Computed values

Compound  Space group  Case  observed  Functional  Remark  Result
Zr5Ge3  P63/mcm  (11-22) surface  -  r²SCAN  -  surface energy 1.8 J/m2
Zn2MnTa2O8  C2/c  neutral O vacancy  -  r2SCAN+U  -  change of the net moment by a vacancy 0.00 μB
Cu5S4  P3m1  (01-12) surface  -  r²SCAN  -  surface energy 0.3 J/m2
Heusler AlVCo2 (110) surface  -  slab: large  -  r²SCAN  -  adsorption energy of H by r2SCAN -0.94 eV; adsorption energy of OH by r2SCAN -1.38 eV; adsorption energy of H less that of OH by r2SCAN 0.44 eV
Mg3Te2Se  Cc  -  -  HSE06  -  calculated band gap 3.1 eV
II-Nb2Ni4O9 (100) surface  -  -  -  PET-MAD, on structures that it relaxed and DFT didn't  on (100), next to Ni and O  barrier to splitting gaseous H2 by a learned potential, which relaxed the structures 0.435 eV; barrier to splitting adsorbed H2 by a learned potential, which relaxed the structures 0.58 eV; transition-state energy for splitting H2 by a learned potential, which relaxed the structures 0.43 eV; energy of H2's fragments side by side by a learned potential, which relaxed the structures -0.03 eV
tetragonal cobalt manganese germanide Co2MnGe  P4/mmm, No. 123  -  Co2MnGe (L21, Fm-3m): saturation magnetisation = 1.259 T; Co2MnGe (Fm-3m): ordered moment = 3.25 μB (for Mn, XMCD)  r²SCAN  -  largest atomic moment 3.17 μB; magnetisation 1.26 T; size of the spin polarisation at Fermi level 100 %; lead of parallel spins over the best other order 80 meV per magnetic atom
cubic Y-Ir-Ga compound Y4IrGa12  Im-3m, No. 229  -  -  r²SCAN  -  bulk modulus 91 GPa